First-principles data

Crystal	Space group	Case	Method	Remark	Bulk modulus [GPa]	measured
W2SSe3	P3m1	-	GFN1-xTB (tight binding)	-	57	-
Ni2Cu3Pt3Al2	Pm	-	MACE-MPA-0 (machine-learned potential)	-	163	-
La6LuSe8	Fm-3m	-	PET-OMat-S (machine-learned potential)	-	58	-
UPt4Sn	F-43m	-	DFT (PBEsol)	-	201	-
Ag7Pt	C2/m	-	r2SCAN meta-GGA	-	118	-
MgZn3S2Se2	Pmm2	keeping the CdZn3S2Se2 lattice	HSE12s	-	58	-
In2Al2P3Sb	Cm	-	MACE-MPA-0+D3(BJ) (machine-learned potential)	-	77	-
Cr2Ni2AgAu3	Fmmm	-	MACE-MPA-0 (machine-learned potential)	-	135	-
In3GaAs3Bi	Cm	-	PET-MAD-S 1.6+D3(BJ) (machine-learned potential)	-	51	-
CsK3S2	Fmmm	-	MACE-MPA-0 (machine-learned potential)	-	16	-
NbSi5C6	P-4m2	-	PET-MAD-S 1.6 (machine-learned potential)	-	195	-
Na3N	Pm-3m	-	DFT-LDA	-	26	-
CoCu7	P-6m2	-	EAM (force field)	-	139	-
SrLa2PbO6	R-3	-	SevenNet-l3i5 (machine-learned potential)	-	72	-
BaLaTi2O5	P4/mmm	-	DFT (PBEsol)	-	163	-
CaB2S4	Cccm	-	DFT (PBEsol)	-	53	-
Fe5Al3	Cmmm	-	DFT-LDA	-	227	-
Ag8Zr	I4/mmm	-	HSE06 hybrid DFT	-	92	-
NaAlTe2	I-42d	-	PET-OMat-S (machine-learned potential)	doubtful: it relaxed to a cell whose proportions differ from the given one's by over 8%	22	-
B20 cobalt monosilicide	P2_13	-	HSE06 hybrid DFT	-	253	bulk modulus = 207 GPa
Cu3IrCd8	Pm-3m	keeping the Cu3IrIn8 lattice	r2SCAN meta-GGA	-	60	-
TaNb5Mo6	Immm	-	SevenNet-0 (machine-learned potential)	-	226	-
Ca2LaRuO6	P-1	-	MACE-MPA-0+D3(BJ) (machine-learned potential)	doubtful	129	-
Ni9ZnSb2	P4/mmm	-	DFT (PBEsol)	-	196	-
ScCr2B6	P6/mmm	-	r2SCAN meta-GGA	-	212	-
Y2ZrCu6	P6/mmm	-	DFT (PBEsol)	-	101	-
U2Mn	P6/mmm	-	PET-OMat-S (machine-learned potential)	-	188	-
HfTiS2Se2	P2/m	on the lattice of HfZrS2Se2	rev-vdW-DF2	-	24	-
Sc2InO	R-3m	-	MACE-MPA-0 (machine-learned potential)	-	99	-
Bi2Se2Te	R3m	-	GFN1-xTB (tight binding)	-	49	-
FeGa5	I4/mcm	-	r2SCAN meta-GGA	-	83	-
AgCdSbS4	C2	chemically ordered, C2	MACE-MPA-0 (machine-learned potential)	doubtful: it relaxed to a cell whose proportions differ from the given one's by over 8%	14	-